Computed values

M'-GdTaO₄ by HSE → total magnetic moment per atom 1.17 Bohr magnetons per atom [lab value: GdTaO4 (C2/c): saturation moment per atom = 1.147 μB (powder, saturating magnetisation at 2 K and 9 T)]
Li2InGaTe4 (space group I-42m) by r²SCAN → D_calc 4.700 g/cc, average distance from each atom to its closest neighbor 2.686 Å, cell length a 6.194 Å, lattice constant c 13.05 Å, mean distance d_avg of the 4 nearest atoms from the Li site 2.734 Å
VTaCTe₂ (space group No. 156) by r2SCAN+rVV10 → density of states N(E) averaged over approximately E_F ± 0.2 eV 0.324 states/eV per atom
Ni₂SiSe₄ (space group No. 227) by GGA-PBEsol → formation energy per atom -0.26 eV atom⁻¹
anatase TiO₂ by GLLB-SC → hole conductivity effective mass (directional harmonic mean) 1.794 m₀ [lab value: hole mass = 0.8 m_e (anatase, 298 K)]
scheelite-type SrZnF₄, +0.5% biaxial strain in the (100) plane by r²SCAN → mean atomic volume 14.4 Å3/atom [lab value: unstrained SrZnF4 (I41/a): volume = 14.42 Å³/atom (diffraction)]
Fe2CrCSn (space group P4/mmm) by GGA-PBEsol → formation energy per atom -0.04 eV atom⁻¹
CdHg₃Zn₄S₈ (space group No. 156) by r²SCAN → formation energy per atom -0.65 eV atom⁻¹
Sn₃Ge (space group No. 122) by rVV10 (remark: doubtful: it includes the strain energy of another functional's geometry) → formation energy per atom 0.11 eV atom⁻¹
GeSiO₄ (space group No. 113), +1.6% biaxial strain in the (001) plane by AM05 → m_e* 0.35 m₀
ZrNi₂As₂ (space group No. 139) by PBEsol+DMFT → largest screened d-shell local moment in the paramagnetic phase 0.043 Bohr magnetons, instantaneous d-shell moment (maximum over sites) 0.964 Bohr magnetons, quasiparticle mass enhancement 1.153
TlAuCdS₂ (space group No. 13) by GGA-PBEsol → bulk elastic modulus 29 GPa
SrMg₂La (space group No. 225) by PET-OMat-S (machine-learned potential) (remark: without LO-TO splitting) → highest phonon wavenumber at q = 0 (without LO–TO splitting) 181 cm^-1
Pr2Cr12P7 (space group Pm) by GGA-PBE → cell length a 9.531 Å, b 3.704 Å, lattice constant c 9.543 Å, β (conventional cell) 119.8 degrees
C5H10N10O2 (space group P-1) by HSE06+D3 → calculated minimum direct band gap 4.726 eV, hole conductivity effective mass (directional harmonic mean) 4.182 m₀
Ba₃Mn₂O₃S₄ (space group No. 173), on the lattice of Ba3V2O3S4 by GGA-PBEsol → density of states N(E) averaged over approximately E_F ± 0.4 eV 0.390 states/eV per atom, spin polarization near E_F 34.75 %, highest spin moment of any atom 3.100 Bohr magnetons
Ga₂PAs (space group No. 166) by PET-OMat-S+D3(BJ) (machine-learned potential) → single-crystal elastic constant C44 34.18 GPa, Poisson's ratio (Voigt–Reuss–Hill average) 0.251, hardness (Vickers, empirical estimate) 6.047 GPa, longitudinal wave velocity of the polycrystalline aggregate 5.081 km s⁻¹, polycrystalline transverse sound velocity 2.930 km s⁻¹, Debye characteristic temperature from elastic data 346.5 K
Fe₃Pd₃Pt₂Ni₂ (space group No. 6) by mBEEF → total magnetic moment per atom 1.25 Bohr magnetons per atom
Pt₂S₃Te (space group No. 156) by rVV10 → single-crystal elastic constant C33 36.23 GPa, single-crystal elastic constant C44 26.85 GPa, Poisson's ratio (Voigt–Reuss–Hill average) 0.251
Rh4NiAg5 (space group P3m1) by PET-OMat-S (machine-learned potential) → single-crystal elastic constant C44 32.17 GPa, Poisson's ratio (Voigt–Reuss–Hill average) 0.341, longitudinal wave velocity of the polycrystalline aggregate 4.369 km s⁻¹, polycrystalline transverse sound velocity 2.147 km s⁻¹, Debye characteristic temperature from elastic data 287.6 K
Pd₂Se₃ (space group No. 166) by r2SCAN+rVV10 → D_calc 7.610 g/cc, average distance from each atom to its closest neighbor 2.493 Å, cell length a 3.753 Å, lattice constant c 48.26 Å, mean distance d_avg of the 3 nearest atoms from the Se site 2.498 Å
NiAu₅ (space group No. 10) by EAM (force field) (remark: without LO-TO splitting) → highest phonon wavenumber at q = 0 (without LO–TO splitting) 149 cm^-1
CuSnSb (space group No. 156) by r2SCAN-L → formation energy per atom 0.11 eV atom⁻¹
MgHg₂Be₂Te₅ (space group No. 160), at 1 GPa by PET-MAD-S 1.6 (machine-learned potential) → mean atomic volume 29.2 Å3/atom